PET-OMAD-S (machine-learned potential) run on Si, P = 2 GPa finished: longitudinal wave velocity of the polycrystalline aggregate = 8.311 km s⁻¹, polycrystalline shear wave velocity = 4.626 km s⁻¹, Debye temperature from elastic constants = 568.6 K; vs measured: Si (Fd-3m) at ambient pressure: longitudinal speed of sound = 9.04 km/s, transverse speed of sound = 5.34 km/s; Si (diamond, Fd-3m) at ambient pressure: Debye temperature = 640 K (300 K)
PET-OMat-S (machine-learned potential) run on Ru3Zr (Pm-3m, cubic) finished: longitudinal wave velocity of the polycrystalline aggregate = 5.486 km s⁻¹, polycrystalline shear wave velocity = 2.752 km s⁻¹, Debye temperature from elastic constants = 368.2 K
DFT-PBEsol run on TiSi2C3 (I-4m2), +3% biaxial strain in the (001) plane finished: longitudinal wave velocity of the polycrystalline aggregate = 9.357 km s⁻¹, polycrystalline shear wave velocity = 5.147 km s⁻¹, Debye temperature from elastic constants = 755.7 K
PET-OMAD-S (machine-learned potential) run on L12 HfAl3 (Pm-3m) finished: longitudinal wave velocity of the polycrystalline aggregate = 5.093 km s⁻¹, polycrystalline shear wave velocity = 2.680 km s⁻¹, Debye temperature from elastic constants = 349.1 K
DFT-PBEsol run on AlBP2 (P-4m2, tetragonal), uniaxially strained by -1% along [100] finished: longitudinal wave velocity of the polycrystalline aggregate = 9.067 km s⁻¹, polycrystalline shear wave velocity = 5.314 km s⁻¹, Debye temperature from elastic constants = 702.4 K
PET-OMat-S (machine-learned potential) run on Ni3CdN (Pm-3m) finished: longitudinal wave velocity of the polycrystalline aggregate = 5.538 km s⁻¹, polycrystalline shear wave velocity = 2.717 km s⁻¹, Debye temperature from elastic constants = 403.3 K
PET-OMAD-S (machine-learned potential) run on NaCl-type KBr, P = 1.5 GPa finished: longitudinal wave velocity of the polycrystalline aggregate = 3.347 km s⁻¹, polycrystalline shear wave velocity = 1.718 km s⁻¹, Debye temperature from elastic constants = 179.8 K; vs measured: KBr (Fm-3m) at ambient pressure: longitudinal speed of sound = 3.08 km/s (298 K), transverse speed of sound = 1.7 km/s (at 298 K), Debye temperature = 180 K (calorimetric, fit at T near theta/2)
CHGNet 0.3.0 (machine-learned potential) run on rocksalt ScAs finished: longitudinal wave velocity of the polycrystalline aggregate = 4.861 km s⁻¹, polycrystalline shear wave velocity = 2.298 km s⁻¹, Debye temperature from elastic constants = 278.7 K
DFT-PBEsol run on rocksalt SnSe finished: longitudinal wave velocity of the polycrystalline aggregate = 3.990 km s⁻¹, polycrystalline shear wave velocity = 2.280 km s⁻¹, Debye temperature from elastic constants = 253.6 K; vs measured: SnSe (Pnma): longitudinal speed of sound = 2730 m/s (ultrasonic pulse echo), transverse speed of sound = 1250 m/s (ultrasonic pulse echo), Debye temperature = 142 K (300 K, from elastic constants, from measured mean sound velocity, ultrasonic pulse-echo)
PET-OMAD-S (machine-learned potential) run on villiaumite (NaF), P = 6 GPa finished: longitudinal wave velocity of the polycrystalline aggregate = 6.426 km s⁻¹, polycrystalline shear wave velocity = 3.620 km s⁻¹, Debye temperature from elastic constants = 533.9 K; vs measured: NaF (NaCl structure, Fm-3m): Debye temperature = 474.5 K (from elastic constants, zero pressure); NaF (NaCl structure, Fm-3m) at ambient pressure: longitudinal speed of sound = 5.663 km/s (polycrystal, derived from elastic constants and density, VRH average); NaF (rock salt, Fm-3m) at ambient pressure: transverse speed of sound = 3.34 km/s (polycrystal)
PET-MAD-S 1.6 (machine-learned potential) run on TaNbMo2 (Fm-3m), on the lattice of TaWMo2 finished: longitudinal wave velocity of the polycrystalline aggregate = 4.862 km s⁻¹, polycrystalline shear wave velocity = 2.551 km s⁻¹, Debye temperature from elastic constants = 335.1 K
DFT-PBEsol run on W7Ta (Pm-3) finished: longitudinal wave velocity of the polycrystalline aggregate = 4.979 km s⁻¹, polycrystalline shear wave velocity = 2.572 km s⁻¹, Debye temperature from elastic constants = 339.0 K
PET-OMAD-S (machine-learned potential) run on Li2KSb (Fm-3m, cubic) finished: longitudinal wave velocity of the polycrystalline aggregate = 3.758 km s⁻¹, polycrystalline shear wave velocity = 2.147 km s⁻¹, Debye temperature from elastic constants = 251.7 K
DFT-PBEsol run on Be2C (Fm-3m), -1.6% biaxial strain in the (001) plane finished: longitudinal wave velocity of the polycrystalline aggregate = 14.91 km s⁻¹, polycrystalline shear wave velocity = 9.975 km s⁻¹, Debye temperature from elastic constants = 1742 K
DFT-PBEsol run on rocksalt BaSe, -0.75% (001) biaxial strain finished: longitudinal wave velocity of the polycrystalline aggregate = 3.791 km s⁻¹, polycrystalline shear wave velocity = 2.140 km s⁻¹, Debye temperature from elastic constants = 217.1 K
PET-OMAD-S (machine-learned potential) run on CsCl-type CsBr, P = 2 GPa finished: longitudinal wave velocity of the polycrystalline aggregate = 2.916 km s⁻¹, polycrystalline shear wave velocity = 1.633 km s⁻¹, Debye temperature from elastic constants = 166.3 K; vs measured: CsBr (CsCl structure, Pm-3m) at ambient pressure: transverse speed of sound = 1.393 km/s (polycrystal, derived from elastic constants and density, VRH average); CsBr (CsCl type, Pm-3m) at ambient pressure: longitudinal speed of sound = 2.491 km/s (single crystal, 286 K, Hill average of single-crystal constants, ultrasonic pulse), Debye temperature = 130 K (calorimetric)